compound  space group  system  functional  result  experiment
Cd3Se2Te  P3m1  -  r²SCAN  cell parameter a 4.438 Å; c-axis length 10.87 Å  -
ordered Ge0.25Si0.75O2  No. 65  aluminum dopant on a silicon site (site 1 of 2), site fraction 1/6  GGA-PBEsol  cell parameter a 6.047 Å; length of lattice vector b 6.039 Å; c-axis length 5.507 Å; ⟨d⟩ from the doped site to its 6 NNs 1.872 Å; ΔV_atom/V_atom 1.807 %  -
Cs3NbO8 (cesium niobium oxide)  No. 121  -  r²SCAN  cell parameter a 7.438 Å; c-axis length 8.280 Å  a = 7.395 Å (powder X-ray diffraction)
ZrTi2N3 (zirconium titanium nitride)  No. 164  -  GGA-PBEsol  cell parameter a 3.061 Å; c-axis length 7.487 Å  -
Al3PAs2  No. 156  -  LDA  cell parameter a 3.944 Å; c-axis length 19.32 Å  -
HfZrMoN3 (hafnium zirconium molybdenum nitride)  No. 156  -  LDA  cell parameter a 3.033 Å; c-axis length 16.23 Å  -
Sb2Se2Te  No. 160  bismuth dopant on a tellurium site, biaxial ε∥ = +2% on (0001), 14.3% Bi  PBE+D3(BJ)  cell parameter a 4.189 Å; c-axis length 27.91 Å; ⟨d⟩ from the doped site to its 3 NNs 3.030 Å; ΔV_atom/V_atom -0.278 %  -
ScAl3O6 (scandium aluminum oxide)  No. 146  -  GGA-PBE  cell parameter a 4.956 Å; c-axis length 13.36 Å  -
Sc3InGa2N6 (scandium indium gallium nitride)  No. 8  silicon dopant on a gallium site (site 2 of 2), site fraction 1/4  GGA-PBEsol  cell parameter a 16.14 Å; length of lattice vector b 3.113 Å; c-axis length 5.367 Å; ⟨d⟩ from the doped site to its 6 NNs 2.015 Å; ΔV_atom/V_atom -1.926 %  -
sphalerite-type CdTe  -  -  GGA-PBE  cell parameter a 6.595 Å; density 5.558 g/cm³; average nearest-neighbor distance 2.856 Å; average nearest-neighbor distance around Te (CN = 4) 2.856 Å  a = 6.477 Å, density = 5.85 g/cm³ (cubic)
MgCd2Zn3O6 (magnesium cadmium zinc oxide)  No. 8  -  GGA-PBE  cell parameter a 12.30 Å; length of lattice vector b 3.388 Å; c-axis length 8.148 Å; density 5.458 g/cm³; average nearest-neighbor distance 2.031 Å; β angle of the conventional unit cell 104.2 degrees  -
ZnHg2SeTe2  No. 44  -  GGA-PBEsol  cell parameter a 4.389 Å; length of lattice vector b 4.423 Å; c-axis length 18.72 Å  -
ordered AlSe0.5S0.5  No. 160  -  PBE+D3(BJ)  cell parameter a 3.636 Å; c-axis length 23.99 Å; density 2.993 g/cm³; average nearest-neighbor distance 2.382 Å; average interlayer spacing 7.995 Å  -
TaWMoP3 (tantalum tungsten molybdenum phosphide)  No. 156  zirconium dopant on a tantalum site, site fraction 1/4  r²SCAN  cell parameter a 3.271 Å; c-axis length 9.759 Å; ⟨d⟩ from the doped site to its 6 NNs 2.584 Å; ΔV_atom/V_atom 1.286 %  -
MoWS2Se2  No. 8  -  PBE+D3(BJ)  cell parameter a 12.55 Å; length of lattice vector b 3.217 Å; c-axis length 11.13 Å; density 7.498 g/cm³; average nearest-neighbor distance 2.443 Å; β angle of the conventional unit cell 98.66 degrees  -
Zn2SSe  P-4m2  -  GGA-PBEsol  cell parameter a 3.891 Å; c-axis length 10.98 Å  -